Computed values

| Compound | Space group | System | Theory | Volume [Å³/atom] | expt. |
|---|---|---|---|---|---|
| Sn2ZnO3 | C2/m | - | DFT (PBEsol) | 16.3 | - |
| ZnHfN2 | R-3m | - | DFT (r2SCAN) | 11.1 | - |
| Rh2AuAl | P4/mmm | - | hybrid DFT (HSE06) | 14.5 | - |
| CuCdAlS3 | Cm | (001)-plane biaxial strain: +2% | hybrid DFT (HSE06) | 21.1 | - |
| Hf3S5Se | R3 | - | r2SCAN+D3(BJ) | 22.9 | - |
| CsRbSe | F-43m | - | MS2 | 46.8 | - |
| HfTiTe6 | Pm | - | DFT-LDA | 26.3 | - |
| YMo5 | P4/mmm | - | DFT (r2SCAN) | 17.4 | - |
| MgMnC2O6 | R-3 | -1% biaxial strain in the (10-10) plane | DFT (r2SCAN) | 9.6 | - |
| Au2Cu2SnSb | R3m | - | DFT-LDA | 19.3 | - |
| Ta3Nb5Mo4 | I4/mmm | - | hybrid DFT (HSE06) | 17.0 | - |
| CrRh | Pmma | 6 GPa | r2SCAN+rVV10 | 12.2 | - |
| HgSe | P42/mnm | - | r2SCANh | 30.8 | HgSe (F-43m): volume 27.98 Å³/atom (diffraction) |
| TiZr2Pt | Ama2 | - | DFT (PBEsol) | 18.2 | - |
| VNb2CN2 | I4/mmm | - | hybrid DFT (HSE06) | 10.2 | - |
| TiNbNi2Zn2 | P-3m1 | -1% uniaxial deformation along [1-100] | DFT (PBEsol) | 13.1 | - |